DFT results

We ran PBEsol on ordered Hf0.5Zr0.5NbSi2 (#47) and found that its mean atomic volume is 16.3 A^3/atom.

We ran PBE+D3(BJ) on SnCdTe2 (P-6m2) (on the lattice of SnZnTe2) and found that its average distance from each atom to its closest neighbor is 2.856 Å and its ⟨dNN⟩ (Cd site, 3-fold coordination) is 2.755 Å.

We ran rVV10 on SnCuO2 (#99) and found that its mean atomic volume is 15.8 A^3/atom.

When Mg3Zn5O8 (Pm) (+0.75% shear strain between [001] and [010]) is calculated with PET-OMat-S (machine-learned potential), the strain energy Es is 0.105 meV atom⁻¹ and the σ_shear is 0.350 GPa.

We ran PBEsol on LiBiO3 (#167) (remark: doubtful: two programs disagree under PBEsol) and found that its hole eff. mass (directional harmonic avg.) is 2.626 m_e.

When FeCoB (Amm2) is calculated with PBE, the net magnetization is 0.97 μB per atom.

When ordered Sc0.5Ga0.5N (#156) (shear strain of +1.8% between the [11-20] and [0001] directions) is calculated with PBE, the conduction-band effective mass is 0.27 m_e.

When Hf2CN (#12) is calculated with TPSS, the density of electronic states g(E) within roughly 0.2 eV on either side of the Fermi level is 0.223 states/eV per atom.

We ran r2SCAN on AgSe3 (#123) and found that its density of electronic states g(E) within roughly 0.2 eV on either side of the Fermi level is 0.370 states/eV per atom and its mean Fermi speed is 11.95 10⁵ m/s.

When CrNiSe2 (#164) is calculated with HSE06, the maximum spin magnetic moment on a single atom is 3.248 μB.

When AlH3 (#167) ((0001) in-plane biaxial strain of -2.4%, no out-of-plane cell relaxation) is calculated with MACE-MPA-0 (machine-learned potential) (remark: without LO-TO splitting), the highest Γ-point phonon frequency is 1966 1/cm.

We ran PBE+D3(BJ) on 1T-TiSe2 (biaxial ε∥ = +1.5%, (0001) plane) and found that its lattice parameter along the a axis is 3.534 Å, its c is 5.813 Å, its density is 5.436 g/cm³, its average distance from each atom to its closest neighbor is 2.551 Å, its min. Ti–1NN distance is 2.551 Å and its maximum first-shell bond length around titanium is 2.551 Å. Measurements on unstrained TiSe2 (hexagonal, P-3m1) find a density of 5.26 g/cm³. Measurements on unstrained TiSe2 (trigonal C6, P-3m1) find a = 3.548, c = 5.988 Å (298 K).

When ordered Mg0.25Zn0.75O (#9) (biaxial ε∥ = -2%, (001) plane) is calculated with rigid-ion Morse (force field), the strain energy Es is 4.070 meV atom⁻¹ and the half-trace of the in-plane stress tensor (compression negative) is -2.715 GPa.

We ran r2SCAN on Ba2HgFeS4 (P4/mmm) (+1% biaxial strain in the (110) plane) and found that its net magnetization is 0.41 μB per atom.

We ran PBE+rVV10L on WAg (#51) and found that its density of electronic states g(E) within roughly 0.2 eV on either side of the Fermi level is 0.717 states/eV per atom and its mean Fermi speed is 4.318 10⁵ m/s.

When In2O3 (Ia-3) (on the lattice of Gd2O3) is calculated with HSEsol, the theoretical Eg is 1.57 eV. In the lab, unstrained In2O3 (Ia-3) shows a band gap of 2.7 eV (300 K, indirect).

We ran HSEsol on CdCr2Se4 (Fd-3m) (on the lattice of CdCr2S4) and found that its net magnetization is 0.86 μB per atom. When CdCr2Se4 (spinel, Fd-3m) is measured, the saturation moment per atom is 0.849 μB (single crystal, 4.2 K, flux grown).

We ran r2SCAN on La2TiCoO6 (Fm-3m) (at 4 GPa) and found that its net magnetization is 0.30 μB per atom.

When SnGeO4 (Cmmm) (+3% uniaxial strain along [001]) is calculated with WC (remark: doubtful: it includes the strain energy of another functional's geometry), the strain energy Es is 13.83 meV atom⁻¹.

We ran r2SCAN on an atomically thin sheet of CdBr2 and found that its ionization potential (IP) is 7.56 eV.

We ran LDA on Ge3Si3N8 (Cc) and found that its conduction-band effective mass is 0.44 m_e.

When In2BAl2As5 (R3m) is calculated with PET-MAD-S 1.6 (machine-learned potential), the Voigt–Reuss–Hill shear modulus is 33.97 GPa, the Hill Young's modulus EH is 87.19 GPa, the C11 is 107.3 GPa, the C12 is 45.46 GPa, the C13 is 37.57 GPa and the C33 is 151.8 GPa.

When Pb2SnNbO6 (#123) is calculated with PBE, the density of electronic states g(E) within roughly 0.2 eV on either side of the Fermi level is 0.423 states/eV per atom.

We ran PBEsol on ferroelectric LiNbO3 (remark: doubtful: it includes the strain energy of another functional's geometry) and found that its formation energy is -2.65 eV per atom. When it is measured, the formation enthalpy is -1342 kJ/mol (rhombohedral, powder, 298 K, oxide melt solution calorimetry with thermochemical cycle).

When NbCrCSi (#160) (at p = 6 GPa) is calculated with PBE, the mean atomic volume is 12.2 A^3/atom.

We ran LDA on TiFe (#221) (remark: without LO-TO splitting) and found that its highest Γ-point phonon frequency is 250 1/cm.

We ran LDA on HAlO2 (Cmc21) (-0.8% biaxial strain in the (010) plane) and found that its mean atomic volume is 7.4 A^3/atom. Experiment gives unstrained HAlO2 (Cmc21) a volume of 8.16 Å³/atom (diffraction).

When Bi2TiAlO6 (#225) (at p = 9 GPa) is calculated with revTPSS (remark: doubtful), the density of electronic states g(E) within roughly 0.2 eV on either side of the Fermi level is 0.323 states/eV per atom.

We ran r2SCAN on CdHgS2 (P-4m2) (+4.5% shear strain between [110] and [001]) and found that its strain energy Es is 3.888 meV atom⁻¹ and its σ_shear is 1.080 GPa.

We ran PET-MAD-S 1.6 (machine-learned potential) on CaF2-type NiSi2 (-2% strain applied along the [110] axis) and found that its strain energy Es is 3.817 meV atom⁻¹ and its longitudinal stress in uniaxial tension (+) or compression (−) is -4.708 GPa.

When Mg2Zn2SeTe3 (Fmm2) (-1.5% uniaxial strain along [100], other dimensions held) is calculated with HSE06@PBE, the theoretical Eg is 2.30 eV.

When Cs2SbNbO6 (P4/mmm) is calculated with PBEsol, the formation energy is -1.87 eV per atom.